| Formula | Symmetry | Case | Theory | Remark | Result | measured |
|---|---|---|---|---|---|---|
| Pb$_{2}$O$_{3}$ (dilead trioxide) | R$\bar{3}$ | Ge$_\text{Pb}$ center (6-fold site), 1 in every 16 substituted | DD-RSH-CAM+SOC | - | calculated maximum gap around the Fermi energy 2.525 eV; calculated HOMO-LUMO gap 2.525 eV | - |
| ordered In$_{0.2}$Ga$_{0.8}$P | I$\bar{4}$ | Zn$_\text{Ga}$ center, 1 in every 12 substituted | HSE06 | - | calculated maximum gap around the Fermi energy 2.207 eV; calculated HOMO-LUMO gap 0.000 eV | - |
| Hg$_{6}$S$_{5}$Se$_{3}$TeZn$_{3}$ | Cm | well-separated dopants | PBEsol0 | - | calculated maximum gap around the Fermi energy 1.175 eV; calculated HOMO-LUMO gap 1.175 eV | - |
| FrCoBr3 | P63/mmc | neutral Co vacancy, 30-atom cell | HSEsol | doubtful | calculated maximum gap around the Fermi energy 0.680 eV | - |
| Ga2AlPSb2 | P1 | neutral Al-on-Ga antisite (site 2 of 4), 36-atom cell | M06-SX | - | calculated maximum gap around the Fermi energy 0.986 eV; calculated HOMO-LUMO gap 0.986 eV | - |
| In$_{2}$TiO$_{5}$ (indium titanate) | Cmcm | - | HSEsol | - | calculated maximum gap around the Fermi energy 4.106 eV; calculated HOMO-LUMO gap 4.106 eV | - |
| hexagonal lanthanum sesquioxide | P$\bar{3}$m1 | Br$_\text{O}$ center (4-fold site), 1 in every 27 substituted | LC-ωPBE | - | calculated maximum gap around the Fermi energy 5.589 eV; largest on-site spin moment 0.049 μ_B | undoped La2O3 (P-3m1): band gap 6.0 eV (indirect, approximate) |
| BaCsH$_{6}$Ir | F$\bar{4}$3m | Sn$_\text{Ir}$ center, 1 in every 8 substituted | r²SCAN | - | calculated maximum gap around the Fermi energy 2.628 eV; calculated HOMO-LUMO gap 0.275 eV | - |
| K2Cu3Se4O12 | P-1 | Cl substituting for O (site 5 of 6), 1 in 24 | PBEsol | - | calculated maximum gap around the Fermi energy 1.494 eV; calculated HOMO-LUMO gap 0.000 eV | - |
| Sr2Sn3O8 | C2/m | S substituting for O (site 2 of 3), 1 in 16 | WC | - | calculated maximum gap around the Fermi energy 2.094 eV; calculated HOMO-LUMO gap 2.094 eV | - |
| Mg2Cd2STe3 | P1 | - | SG4 | - | calculated maximum gap around the Fermi energy 1.210 eV; calculated HOMO-LUMO gap 1.210 eV | - |
| KBr$_{3}$ (potassium tribromide) | R$\bar{3}$m | Cl$_\text{Br}$ center (2-fold site), 1 in every 24 substituted | PBEsol | - | calculated maximum gap around the Fermi energy 1.985 eV; calculated HOMO-LUMO gap 1.985 eV | - |
| LiN$_{4}$NbSc$_{2}$ | Fmm2 | Bi$_\text{Sc}$ center, 1 in every 8 substituted | PBEsol | - | calculated maximum gap around the Fermi energy 0.900 eV; calculated HOMO-LUMO gap 0.900 eV | - |
| K2Li2ZrTe4 | C2 | Hf substituting for Zr, 1 in 4 | HSE06 | - | calculated maximum gap around the Fermi energy 2.265 eV; calculated HOMO-LUMO gap 2.265 eV | - |
| BeCd$_{3}$S$_{4}$ | I$\bar{4}$2m | Ga$_\text{Cd}$ center (site 2 of 2), 1 in every 12 substituted | HSE06 | - | calculated maximum gap around the Fermi energy 2.511 eV; calculated HOMO-LUMO gap 0.000 eV | - |
| B$_{3}$Ba$_{4}$N$_{6}$Na | Im$\bar{3}$m | Sr$_\text{Ba}$ center, 1 in every 16 substituted | DD-r2SCANH | - | calculated maximum gap around the Fermi energy 4.143 eV; calculated HOMO-LUMO gap 4.143 eV | - |
| Ga$_{3}$N$_{2}$P | R3 | Ge$_\text{Ga}$ center (next to 3 N and 1 P), 1 in every 12 substituted | r²SCAN | - | calculated maximum gap around the Fermi energy 0.221 eV; calculated HOMO-LUMO gap 0.000 eV | - |
| Ag$_{2}$Al$_{2}$Se$_{3}$Te | C2 | Co$_\text{Al}$ center, x_Co = 25% | HSE06 | - | calculated maximum gap around the Fermi energy 1.838 eV; calculated HOMO-LUMO gap 0.000 eV; total magnetic moment per cell 2 μ_B; largest on-site spin moment 2.411 μ_B | - |
| B6N5P | Pmm2 | - | HSE06 | - | calculated maximum gap around the Fermi energy 1.268 eV; calculated HOMO-LUMO gap 1.268 eV | - |
| CdO$_{6}$Zn$_{5}$ | Cm | V$_\text{O}^{0}$ center (site 6 of 6), 24-atom simulation cell | HSE06 | - | calculated maximum gap around the Fermi energy 1.660 eV; calculated HOMO-LUMO gap 1.660 eV | - |
| B20 RuGe | P213 | Cl substituting for Ge, 25% Cl | PBE0 | doubtful: a hybrid seldom loses a moment, so this one has probably kept a false state from its start | calculated maximum gap around the Fermi energy 0.540 eV; calculated HOMO-LUMO gap 0.000 eV; total magnetic moment per cell 0.111 μ_B; largest on-site spin moment 0.058 μ_B | undoped RuGe (B20 cubic, P213): band gap 0.15 eV (ceramic, electrical resistivity) |
| S$_{5}$Se$_{3}$Sn$_{2}$Zr$_{2}$ | P3m1 | As$_\text{S}$ center (site 4 of 5), 1 in every 20 substituted | rVV10 | doubtful: the moment doesn't fit the electron count, so bands are partly filled on this k-mesh | calculated maximum gap around the Fermi energy 0.265 eV; calculated HOMO-LUMO gap 0.000 eV | - |
| Sb$_{6}$SeTe$_{8}$ | - | V$_\text{Sb}^{0}$ center (next to 1 Se and 5 Te) in a sheet, 30-atom simulation cell | PBEsol | doubtful | calculated maximum gap around the Fermi energy 0.333 eV | - |
| F$_{6}$NiSn$_{2}$ | - | Ga$_\text{Ni}$ center in a sheet, 1 in every 4 substituted | HSE06 | - | calculated maximum gap around the Fermi energy 3.523 eV; calculated HOMO-LUMO gap 0.067 eV; total magnetic moment per cell 5 μ_B; largest on-site spin moment 1.562 μ_B | - |